First-principles data

When InGa2NAs2 (space group P3m1) is calculated with DFT-LDA, the volume per atom is 19.8 A^3/atom. When A15 niobium-tin is calculated with DFT (PBEsol), the volume per atom is 18.2 A^3/atom. Experiment gives it a volume of 18.42 Å³/atom (diffraction).